{"compound": "rutile-type O₂Zr", "space_group": "#136", "lab value": "O2Zr (P21/c): volume 11.72 Å³/atom (diffraction)", "method": "MACE-MPA-0 (machine-learned potential)", "average volume per atom [Å3/atom]": 13.3}